| formula | symmetry | system | functional | result | expt. |
|---|---|---|---|---|---|
| Pd2Co2SeSTe2 | P3m1 | - | revTPSS | density of electronic states g(E) within roughly 0.2 eV on either side of the Fermi level 0.741 states/eV per atom | - |
| V₂TaNbO₈ | #44 | without spin polarization | PBEsol | a-axis length 6.600 Å; cell parameter along the b axis 6.626 Å; cell parameter along the c axis 5.810 Å; ρ_calc 6.584 g cm⁻³; nearest-neighbor distance averaged over all atoms 1.934 Å | - |
| CaCO₃ | #62 | biaxially strained by -1.6% in the (001) plane | r2SCAN+D3(BJ) | hole effective mass (harmonic mean over directions) 2.730 m0 | - |
| Ge₂Si₃C₃Sn₂ | #156 | biaxially strained by +0.5% in the (0001) plane | rev-vdW-DF2 | a-axis length 3.302 Å; cell parameter along the c axis 17.80 Å; ρ_calc 4.968 g cm⁻³; nearest-neighbor distance averaged over all atoms 2.087 Å; shortest Ge–X distance (X in the first shell) 2.324 Å; maximum distance from Ge to its first-shell neighbors 2.729 Å | - |
| BaCaTi₂O₆ | #123 | +1.8% shear deformation between [110] and [001] | HSE06 | theoretical Eg 3.29 eV | - |
| ZrS₂ | - | 2D slab, strained +3% along both in-plane axes | PBEsol | VBM depth below vacuum 6.79 eV | - |
| Ge₄S₂SeTe | #6 | uniaxial [100] strain of +1% | rev-vdW-DF2 | a-axis length 4.497 Å; cell parameter along the b axis 3.853 Å; cell parameter along the c axis 10.97 Å; ρ_calc 4.902 g cm⁻³; nearest-neighbor distance averaged over all atoms 2.504 Å; shortest Se–X distance (X in the first shell) 2.599 Å | - |
| KNaSe | #129 | - | PBEsol | volume per atom 30.9 Å³ per atom | KNaSe (Pnma): volume = 28.00 Å³/atom (diffraction) |
| Au₃PdCu₄Sn₄ | #38 | uniaxial [100] strain of -2.25% | rSCAN | volume per atom 17.6 Å³ per atom | - |
| TaVW2S8 | Pmm2 | on the lattice of TaNbW2S8 | LDA | net spin moment 0.02 μB/atom | - |
| YNbO₄ | #115 | at a pressure of 6 GPa | SCAN | theoretical min. direct gap 2.655 eV | YNbO4 (C2/c) at ambient pressure: band gap = 4.1 eV |
| GeSi₃ | #156 | biaxially strained by +2% in the (10-10) plane | PET-OMat-S (machine-learned potential) | volume per atom 21.8 Å³ per atom | - |